At the DFT (PBEsol) level, YPd2Si2 [I4/mmm] shows an elastic tensor component C33 of 235.7 GPa, an elastic tensor component C44 of 72.14 GPa, a Poisson's ratio (Voigt–Reuss–Hill average) of 0.322, a polycrystalline P-wave velocity of 5.581 km/s, a transverse wave speed cT in a polycrystalline solid of 2.860 km/s and a Debye characteristic temperature from elastic data of 373.6 K. At the HSE06@PBE level, zinc blende cadmium sulfide [No. 216] shows a calculated VBM–CBM gap of 2.03 eV. Experiment gives it a band gap of 2.5 eV (β, zincblende). According to DFT (PBEsol), NaCl-type barium sulfide (-1.6% isotropic strain within the (110) plane) (remark: without LO-TO splitting) has an ω_max(Γ) of 169 1/cm. Experiment gives unstrained BaS (Fm-3m) a highest zone-centre phonon of 150 cm⁻¹ (infrared reflection TO mode). According to DFT (PBEsol), Al1 B1 P2 [No. 115] has a calculated Eg (direct) of 0.591 eV. According to PW91, D022 NbAl3 [I4/mmm] has a density of states within about 0.2 eV of the Fermi energy of 0.131 states/eV per atom. At the DFT (PBE) level, ZrSiC2 [P3m1] shows a harmonic average of the effective mass of holes over crystal directions of 0.374 m_0. At the WC level, NiCoSi2 [P4/mmm] (on the lattice of RuCoSi2) shows a density of states within about 0.2 eV of the Fermi energy of 0.612 states/eV per atom and a mean magnitude of the group velocity on the Fermi surface of 3.886 10⁵ m/s. At the DFT (PBEsol) level, Heusler LiNi2Sn shows a formation enthalpy of -0.30 eV atom⁻¹. At the DFT (PBEsol) level, Ag1 Tl1 Y2 [No. 225] shows a density of states within about 0.4 eV of the Fermi energy of 0.835 states/eV per atom, a G_VRH of 29.08 GPa, an E_Hill of 76.65 GPa, a maximum zone-centre phonon frequency ω_max of the modelled cell of 143.2 1/cm, a mixing energy relative to YTl and YAg in the Pm-3m structure of -13.96 meV/atom and a Poisson's ratio (Voigt–Reuss–Hill average) of 0.318. According to DFT (PBEsol), ordered Ge0.5Si0.5C [No. 160] (+1% isotropic strain within the (0001) plane) has an a-axis length of 3.179 Å, a lattice constant c of 16.12 Å, a mass per unit volume of 4.405 g/cc, a mean nearest-neighbour distance of 1.772 Å, a minimum first-shell distance around Si of 1.944 Å and a longest Si bond length in the first coordination shell of 1.944 Å. At the rSCAN level, alpha-GeTe [R3m] (-2% biaxial strain in the (0001) plane) shows a calculated Eg (direct) of 0.908 eV. At the GW (G0W0 from PBE) level, stishovite (silica) [No. 136] (under uniaxial strain of -1% in the [100] direction) shows a calculated VBM–CBM gap of 8.44 eV. As measured, unstrained SiO2 (P42/mnm) has an optical gap of 8.75 eV (single crystal, 290 K, optical absorption threshold). According to r2SCAN meta-GGA, rock-salt ScN [Fm-3m] has a Poisson's ratio (Voigt–Reuss–Hill average) of 0.187, a polycrystalline P-wave velocity of 10.11 km/s, a transverse wave speed cT in a polycrystalline solid of 6.276 km/s and a Debye characteristic temperature from elastic data of 915.9 K. Experimentally, it has a Debye temperature of 721 K. At the GW (G0W0 from PBE) level, half-Heusler TaCoSn [No. 216] shows a calculated VBM–CBM gap of 1.27 eV. At the DFT (PBEsol) level, Al1 Co2 Ta1 [No. 123] shows a density of states within about 0.2 eV of the Fermi energy of 0.732 states/eV per atom, a mean magnitude of the group velocity on the Fermi surface of 3.596 10⁵ m/s, a G_VRH of 100.4 GPa, an E_Hill of 260.9 GPa, an elastic tensor component C11 of 335.8 GPa and an elastic tensor component C12 of 151.1 GPa. At the PBE+D3 level, BN (boron nitride) [No. 216] (+3% (001) biaxial strain, out-of-plane dimension fixed) shows an energy relative to the unstrained structure of 29.68 meV/atom and a mean in-plane stress σ∥ (positive = tensile) of 25.74 GPa.